DFT results

Crystal & Space group & System & Method & Remark & Result & lab value \\
\hline
AlIn$_{3}$Te$_{4}$ & #221 & - & GGA-PBEsol & - & lowest optical phonon at the zone centre (negative if imaginary) 34.27 cm⁻¹ & - \\
YVCu$_{2}$Te$_{4}$ & #10 & - & r²SCAN+D3(BJ)-ATM & - & net moment 0.28 μB/atom & - \\
Ti$_{4}$Mo$_{3}$Pt & #47 & - & AM05 & - & density of states within about 0.2 eV of the Fermi level 1.024 states/eV per atom & - \\
CoMo$_{3}$ & #71 & -0.5% [001] uniaxial strain & SevenNet-l3i5 (machine-learned potential) & - & lowest optical phonon at the zone centre (negative if imaginary) 69.50 cm⁻¹ & - \\
BCl & #137 & at 1 GPa & DD-RSH-CAM & - & computed smallest direct gap 5.915 eV & - \\
Al$_{4}$PAs$_{2}$Sb & #121 & - & GGA-PBEsol & - & elastic constant C13 53.37 GPa; elastic constant C33 103.2 GPa; elastic constant C44 48.98 GPa; Poisson's ratio (Hill average) 0.273; Vickers hardness (empirical estimate) 5.677 GPa; longitudinal speed of sound in a polycrystal 5.782 km/s & - \\
MgCd$_{3}$SeTe$_{3}$ & #156 & - & DFT-LDA & - & mean electron mass 0.09 m_e & - \\
wurtzite ZnTe & P63mc & +0.75% biaxial strain in the (10-10) plane & r²SCAN & without LO-TO splitting & top optical phonon 176 cm-1 & unstrained ZnTe (zinc blende, F-43m): highest zone-centre phonon = 177 cm⁻¹ (single crystal, 300 K, off-resonance Raman) \\
L12 VNi3 & Pm-3m & - & HSE & - & volume 11.1 Å³/atom & VNi3 (I4/mmm): volume = 11.14 Å³/atom (diffraction) \\
FrInTe2 & P63/mmc & - & GGA-PBEsol & - & elastic constant C13 18.80 GPa; elastic constant C33 54.24 GPa; elastic constant C44 13.35 GPa; Poisson's ratio (Hill average) 0.315; longitudinal speed of sound in a polycrystal 2.606 km/s; transverse speed of sound in a polycrystal 1.354 km/s & - \\
BaCa$_{2}$Mg$_{6}$Sb$_{6}$ & #162 & - & r²SCAN & - & volume 30.0 Å³/atom & - \\
Zn$_{6}$S$_{3}$Te$_{2}$Se & #5 & - & GGA-PBEsol & - & volume 22.4 Å³/atom & - \\
Ti$_{2}$SSe$_{3}$ & #6 & +1.5% [100] uniaxial strain & r²SCAN+D3(BJ) & - & computed band gap 0.00 eV & - \\
Zn$_{3}$Ga$_{3}$Te$_{2}$SeI$_{3}$ & #157 & - & r²SCAN+D3(BJ) & without LO-TO splitting & top optical phonon 286 cm-1 & - \\
LaFe$_{2}$C$_{2}$ & #139 & +4.5% isotropic strain within the (001) plane & r²SCAN & - & lowest optical phonon at the zone centre (negative if imaginary) 93.94 cm⁻¹ & - \\
bismuth selenobromide & #11 & - & GW (G₀W₀@PBE) & - & computed band gap 2.08 eV & BiSeBr (Pnma): optical gap = 1.54 eV (light polarised E perpendicular to c) \\
Mg$_{3}$TiAg$_{4}$ & #123 & in the unit cell of Mg$_{3}$ScAg$_{4}$ & r²SCAN & - & computed band gap 0.00 eV & - \\
ScSbO$_{4}$ & #65 & - & LMBJ & - & computed smallest direct gap 3.430 eV & - \\
Ba$_{3}$Sb$_{2}$O$_{8}$ & #166 & +1.2% isotropic strain within the (0001) plane & r²SCAN+rVV10 & - & volume 17.5 Å³/atom & - \\
Sn3Si6C & Imm2 & - & PET-OMat-S (machine-learned potential) & - & volume 22.2 Å³/atom & - \\
Ga4NP2As & R3m & at 6 GPa & r²SCAN & - & density of states within about 0.2 eV of the Fermi level 0.041 states/eV per atom & - \\
Hf2PbAs3 & P-4m2 & - & vdW-DF3-opt1 & - & volume 20.6 Å³/atom & - \\
CoPtSi$_{4}$ & #123 & - & GGA-PBEsol & - & bulk modulus 176 GPa & - \\
delafossite PtCoO$_{2}$ & - & at 15 GPa & r²SCAN & - & volume 9.8 Å³/atom & - \\